DFT-PBEsol run on thorium oxydifluoride [Pmmn] finished: theoretical Eg = 4.48 eV
MS0 run on La2PbTiO6 [R-3] finished: theoretical Eg = 2.46 eV
DFT-HSE06 run on tetragonal iron disilicide, ε = +2% along [001], all other strain components zero finished: theoretical Eg = 0.00 eV [lab value: unstrained FeSi2 (Cmce): band gap = 0.88 eV (thermal gap extrapolated to 0 K, intrinsic range, resistivity vs temperature)]
SCAN+rVV10 run on ordered In₀.₂₅Al₀.₇₅P [P4̄m2], P = 1 GPa finished: theoretical Eg = 1.81 eV
DFT-HSE06 run on ordered Mg₀.₂₅Zn₀.₇₅Se₀.₅Te₀.₅ [P3m1] finished: theoretical Eg = 1.44 eV
CAM-B3LYP run on orthorhombic lanthanum orthotantalate finished: theoretical Eg = 8.11 eV
evGW0@PBEsol run on α-cristobalite silicon dioxide, +1% biaxial strain parallel to (001), zero out-of-plane strain finished: theoretical Eg = 8.97 eV [lab value: unstrained SiO2 (phase not stated): band gap = 9.0 eV (indirect)]
DFT (LDA) run on Sr2YAuO6 [Fm-3m] finished: theoretical Eg = 2.04 eV
BEEF-vdW run on Mo₂ReS₅Te [Cm] finished: theoretical Eg = 0.00 eV
DFT-r2SCAN run on ordered Au₂SnSe₁.₅S₀.₅Te [P1] finished: theoretical Eg = 0.99 eV
HSE12s run on La₄P₃Se [I4/mmm], fixed Y₄P₃Se cell finished: theoretical Eg = 0.00 eV
DFT-r2SCAN run on ReFe2In [Fm-3m], on the lattice of MnFe2In (remark: doubtful) finished: theoretical Eg = 0.00 eV
DFT-HSE06 run on Zn₅CdS₃Te₃ [P3m1], fixed MgZn₅S₃Te₃ cell finished: theoretical Eg = 0.64 eV
HSE06+D3(BJ) run on elemental selenium [C2/m], P = 2 GPa (remark: doubtful: the gap is so narrow that the bands may be crossed or inverted) finished: theoretical Eg = 0.12 eV [lab value: Se (hexagonal, P3121) at ambient pressure: band gap = 1.77 eV]
DFT-HSE06 run on Na₂KP [R3m] finished: theoretical Eg = 0.62 eV
evGW@r2SCAN run on ordered MgBeS₀.₅Se₁.₅ [P3m1] finished: theoretical Eg = 5.03 eV
r2SCAN+rVV10 run on ordered Sn₀.₂₅Si₀.₇₅STe [P1] finished: theoretical Eg = 1.49 eV
DD-r2SCANH run on YLiTeSe [R3m] finished: theoretical Eg = 2.21 eV
LC-ωPBE run on AgMgKTe₂ [I4̄m2] finished: theoretical Eg = 6.72 eV
DFT-HSE06 run on ordered LiAlS₀.₅Se₁.₅ [C2] finished: theoretical Eg = 4.05 eV
DD-r2SCANH run on strontium carbonate [R3m] finished: theoretical Eg = 8.46 eV
N12-SX run on phosphorus(III) chloride [P6₃], P = 0.5 GPa finished: theoretical Eg = 5.17 eV
r2SCAN0+SOC run on BaPBiO₆ [P312] finished: theoretical Eg = 4.38 eV
GW (G0W0 from r2SCAN) run on Cu2CdSiS4 [Pmn21], +1.5% uniaxial strain along [010] (remark: doubtful: the differences between the cells may be largely numerical noise or rounding) finished: theoretical Eg = 1.91 eV [lab value: unstrained Cu2CdSiS4 (wurtz-stannite, Pmn21): band gap = 2.45 eV (300 K, indirect)]
DFT-r2SCAN run on Au₄CdSc [F4̄3m] finished: theoretical Eg = 0.00 eV
AM05 run on ordered MgSe₀.₂₅Te₀.₇₅ [R3m] finished: theoretical Eg = 1.98 eV
AM05 run on Tl₂MgSiTe₄ [I4̄2m], uniaxial [100] strain of -1.5% finished: theoretical Eg = 0.54 eV
WC run on Mg3Ir2PtIn3 [P-62m] finished: theoretical Eg = 0.00 eV
DFT-HSE06 run on ordered In₀.₂Ga₀.₂Al₀.₆P [Imm2], (001) in-plane biaxial strain of -1% finished: theoretical Eg = 2.14 eV
r2SCAN+D3(BJ) run on RbCuO2 [Cmcm] finished: theoretical Eg = 1.33 eV
DFT-HSE06 run on ordered Cd₀.₇₅Hg₀.₂₅Te [Amm2] finished: theoretical Eg = 1.13 eV [lab value: Cd0.75Hg0.25Te (alloy, F-43m): optical gap = 1.03 eV (film, electrodeposited, annealed at 300 C, optical absorption)]
mTASK run on tetraindium tritelluride [R3̄m], fixed Bi₄Te₃ cell finished: theoretical Eg = 0.00 eV [lab value: unstrained In4Te3 (Pnnm): band gap = 0.46 eV]